Computed values

## AgGa2PTe2 (I-4m2, #119)
GGA-PBEsol results
E_f: -0.2 eV per atom

## Cu-Ni-Co compound Cu2NiCo (P4/mmm, #123)
GGA-PBEsol results
remark: doubtful: the cell and its end members may not have kept one structure
ΔH_mix relative to Ni3Co (Pm-3m) and Cu3Co (Pm-3m): 32.44 meV per atom

## beryllium monoxide (I4/m, #87), (001) biaxial strain, ε_∥ = +4.5%, ε_⊥ = 0
PBEsol+D3(BJ) results
calculated energy gap: 5.8 eV
experiment: unstrained BeO (P63mc): band gap 10.59 eV (ground-state structure, not zinc-blende; at Γ)

## Ti-Ga compound Ti2Ga (P63/mmc, #194)
r²SCAN results
C33: 239.6 GPa
C44: 75.86 GPa
Poisson's ratio (Hill): 0.267
polycrystalline longitudinal sound velocity: 6.266 km s⁻¹
speed of sound (shear waves, polycrystal): 3.534 km s⁻¹
θ_D from the mean sound velocity: 464.7 K

## Au-In-Bi compound Au3InBi2 (I4/mmm, #139)
LDA results
V/N: 24 Å³ per atom

## Pd-Al compound Pd4Al3 (Immm, #71)
r²SCAN results
mean density of states in a window of roughly ±0.4 eV centred on E_F: 0.352 states/eV per atom
highest Γ-point phonon frequency of the simulation cell: 344.5 cm-1

## barium titanium sulfide (Ba3Ti2S7) (I4/mmm, #139), constrained to the Ba3Hf2S7 lattice
revTPSS results
remark: doubtful: the gap is so narrow that the bands may be crossed or inverted
calculated energy gap: 0.0 eV

## BaLaCuS2Se (Cmcm, #63)
vdW-DF2 results
m_e*: 0.89 m0

## Bi2Pd (I4/mmm)
GGA-PBEsol results
remark: without LO-TO splitting
ω_max(Γ): 104 cm-1

## ordered W0.5Mo0.5S1.75Se0.25 (P3m1, #156)
GFN1-xTB (tight binding) results
remark: doubtful: it relaxed to a cell whose proportions differ from the given one's by over 8%
m_e*: 0.84 m0

## yttrium titanium boride (Y3TiB8) (P6/mmm, #191)
GGA-PBEsol results
E_f: -0.7 eV per atom

## lanthanum scandium sulfide (LaScS2) (P4/mmm, #123)
r2SCAN-L results
mean density of states in a window of roughly ±0.4 eV centred on E_F: 0.684 states/eV per atom
ΔH_mix relative to ScS (Fm-3m) and LaS (Fm-3m): 175.5 meV per atom

## CaFe2O4-type strontium indium oxide, -1.2% [001] uniaxial strain
PET-MAD-S 1.6+D3(BJ) (machine-learned potential) results
V/N: 13 Å³ per atom
experiment: unstrained SrIn2O4 (Pnma): volume 13.10 Å³/atom (diffraction)

## Ba2InO3Br (P4/nmm, #129), (001)-plane biaxial strain: -2%
r²SCAN results
static dielectric constant: 16

## titanium zinc indium carbide (Ti4ZnInC2) (P-6m2, #187)
SCAN results
V/N: 14 Å³ per atom

## magnesium yttrium platinum silicide (MgYPt2Si2) (P-3m1, #164)
PET-OMat-S (machine-learned potential) results
G_VRH: 46.43 GPa
Young's modulus E in the Hill approximation: 123.1 GPa
C11: 232.7 GPa
C12: 113.0 GPa
C13: 78.40 GPa
C33: 126.0 GPa